DFT results

InCl$_3$ in C2/m | r2SCAN | calculated minimum direct band gap: 4.30 eV
Fe$_2$MnGa in Fm-3m, structure relaxed at the r²SCAN level | RPA (remark: from α-Mn) | formation energy from the elements: -0.10 eV/atom
rutile MnF$_2$ in P4$_2$/mnm | PBE | maximum phonon frequency at Γ with the non-analytical term correction: 450 cm⁻¹
Bi$_2$Fe$_4$O$_9$ in Pbam | r2SCAN | V/N: 13.6 Å^3/atom [experiment: volume 13.43 Å³/atom (diffraction)]
La$_2$Zr$_2$O$_7$ in Fd-3m | rev-vdW-DF2 | formation energy from the elements: -3.69 eV/atom [experiment: formation enthalpy -4102 kJ/mol (powder, 298 K, high-temperature oxide melt drop solution calorimetry)]
VMoO$_5$ in P4/n, cell and atomic positions from r²SCAN+U+rVV10 | HSE06 | calculated E$_{gap}$: 3.17 eV [experiment: optical gap 0.9 eV (direct allowed plot, lower of two edges, photoacoustic spectroscopy)]
hexagonal La$_2$O$_2$S in P-3m1 | r2SCAN+rVV10 | a: 4.045 Å | c-axis lattice parameter: 6.938 Å [experiment: a = 4.045 Å (hexagonal)]
CsCl-type ZrRu | LDA | formation energy from the elements: -0.64 eV/atom [experiment: formation enthalpy -137 kJ/mol (calorimetry)]
CeCu2Si2 (cerium copper silicide) in I4/mmm | OFR2 | V/N: 15.9 Å^3/atom [experiment: volume 16.59 Å³/atom (198 K, diffraction)]
CaTa$_2$O$_6$ in Pnma | HSE06+D3 | calculated minimum direct band gap: 5.23 eV
rhombohedral Sb in R-3m, geometry from r2SCAN plus rVV10 nonlocal correlation | RPA (remark: Reuss's bound; only a stand-in for this quantity) | compression modulus: 37 GPa [experiment: bulk modulus 36.9 GPa (piston displacement)]
GdPd in Cmcm | PET-OMATPES (a learned potential that was trained on r2SCAN), at its own relaxed structure and not DFT's | V/N: 22.9 Å^3/atom [experiment: volume 22.41 Å³/atom (diffraction)]